Computed values

| crystal | space group | case | experimental value | method | calculated widest gap in the density of states around E_F [eV] | calculated energy gap between occupied and unoccupied states [eV] | total spin magnetic moment of the cell [μ_B] | maximum atom-resolved spin moment [μ_B] |
|---|---|---|---|---|---|---|---|---|
| LuVO₄ | C2/c | Y_{V}, 1 in 4 | undoped LuVO4 (I41/amd): band gap = 3.76 eV (optical absorption) | DFT-HSE06 | 2.163 | 2.163 | 2 | 0.702 |